Calculated properties

Within r2SCAN, zircon-type lutetium orthovanadate [I4$_1$/amd, #141] is found to have a volume of 13 Å³/atom. In experiments on LuVO4 (I41/amd), the volume is 12.80 Å³/atom (298 K, diffraction). Within r2SCAN, Na$_2$KPO$_4$ [I$\bar{4}$2m, #121] is found to have a volume of 14 Å³/atom. MnNiRhSn [F-43m] was studied in PBE, where its density equals 9.36 g/cm³, its energy above competing phases equals 74 meV/atom, its cohesive energy equals 4.62 eV/atom and its states at Fermi level equals 0.78 per eV per atom. SrAlSnH [P3m1] was studied in r2SCAN, where its density equals 4.34 g/cm³, its energy above competing phases equals -65 meV/atom and its cohesive energy equals 3.29 eV/atom.